compound & space group & system & theory & remark & result & experiment \\
\hline
BaMgCu$_{2}$ & R3m & - & SevenNet-l3i5 (machine-learned potential) & - & Hill-averaged shear modulus G$_{H}$ 14.24 GPa; Young's modulus E in the Hill approximation 37.83 GPa; second-order elastic constant C$_{11}$ 64.99 GPa; second-order elastic constant C$_{12}$ 30.14 GPa; second-order elastic constant C$_{13}$ 20.10 GPa; second-order elastic constant C$_{33}$ 61.28 GPa & - \\
BaPtSb$_{2}$ & P2/m & - & MS2 & - & volume 29 Å3/atom & - \\
LaNi$_{2}$Si & R$\bar{3}$m & - & r²SCAN & - & DOS within ~0.2 eV of E$_{F}$ 0.608 states/eV per atom; mean carrier speed at the Fermi energy 4.590 10⁵ m/s & - \\
AuBiOTe & Cmme & - & MACE-MPA-0 (machine-learned potential) & - & incompressibility 68 GPa & - \\
Ba$_{2}$Sr$_{2}$Ag & P4/mmm & - & rSCAN & - & calculated E$_{gap}$ 0.0 eV & - \\
CdInGaTe$_{2}$S$_{2}$ & P1 & - & AM05 & - & calculated lowest direct bandgap 1.078 eV & - \\
AlAsSiS & P3m1 & on the lattice of AlPSiS & HSE06+D3(BJ) & - & calculated lowest direct bandgap 2.587 eV & - \\
aluminum diboride (AlB$_{2}$) & P6/mmm & - & DFT-LDA & - & formation energy from the elements -0.1 eV per atom & formation enthalpy -16 kcal/mol (298 K) \\
GaAl$_{2}$Sb$_{3}$ & C222$_{1}$ & - & SCAN & - & calculated E$_{gap}$ 1.1 eV & - \\
Mn5Si & Cmmm & - & GGA-PBEsol & - & incompressibility 262 GPa & - \\
Ga$_{6}$P$_{5}$Sb & P3m1 & on the lattice of In6P5Sb & TPSS & - & calculated E$_{gap}$ 0.0 eV & - \\
rock-salt barium oxide & - & - & GGA-PBEsol & without LO-TO splitting & highest phonon wavenumber at q = 0 (without LO–TO splitting) 78 cm⁻¹ & highest zone-centre phonon 146 cm⁻¹ (infrared TO mode) \\
cadmoselite (cadmium selenide) & - & - & r²SCAN & - & volume 29 Å3/atom & volume 28.05 Å³/atom (diffraction) \\
ScInTe2 & C2/m & - & r²SCAN & - & calculated E$_{gap}$ 0.0 eV & - \\
ordered Mg$_{0.2}$Cd$_{0.8}$Te & I$\bar{4}$m2 & -3% biaxial strain in the (001) plane & r²SCAN & - & calculated lowest direct bandgap 1.442 eV & - \\
ScAuCo$_{4}$ & F$\bar{4}$3m & - & SevenNet-l3i5 (machine-learned potential) & - & longitudinal wave speed c$_{L}$ in a polycrystal 4.510 km s⁻¹; polycrystalline transverse sound velocity 2.173 km s⁻¹; elastic-constant Debye temperature T$_{D}$ 305.9 K & - \\
ordered Sn$_{1.5}$Si$_{1.5}$Pb & Amm2 & - & HSE & - & volume 30 Å3/atom & - \\
K$_{2}$LiIrH$_{6}$ & P$\bar{3}$m1 & - & LDA+SOC & without LO-TO splitting & highest phonon wavenumber at q = 0 (without LO–TO splitting) 1994 cm⁻¹ & - \\
InAl$_{3}$As$_{2}$Sb$_{2}$ & R3m & -3% biaxial strain in the (0001) plane & HSE & - & calculated lowest direct bandgap 1.153 eV; total energy per atom referenced to zero strain 21.39 meV/atom; direction-averaged in-plane stress σ$_{ip}$ (positive for tension) -4.322 GPa & - \\
In5GaP4Sb2 & C222 & - & MACE-MPA-0 (machine-learned potential) & - & incompressibility 56 GPa & - \\
Sc$_{3}$Ag$_{2}$Ir & P$\bar{3}$m1 & - & GGA-PBEsol & - & formation energy from the elements -0.5 eV per atom & - \\
Sr$_{4}$Pt & P2/m & - & HSE & - & DOS within ~0.2 eV of E$_{F}$ 0.605 states/eV per atom & - \\
TiTaCN & R$\bar{3}$m & - & GGA-PBEsol & - & second-order elastic constant C$_{33}$ 525.9 GPa; second-order elastic constant C$_{44}$ 215.2 GPa; isotropic Poisson ratio (VRH) 0.230; longitudinal wave speed c$_{L}$ in a polycrystal 7.421 km s⁻¹; polycrystalline transverse sound velocity 4.394 km s⁻¹; elastic-constant Debye temperature T$_{D}$ 667.7 K & - \\
SnHfO$_{3}$ & R3m & - & GGA-PBEsol & - & ε$_{s}$ 25 & - \\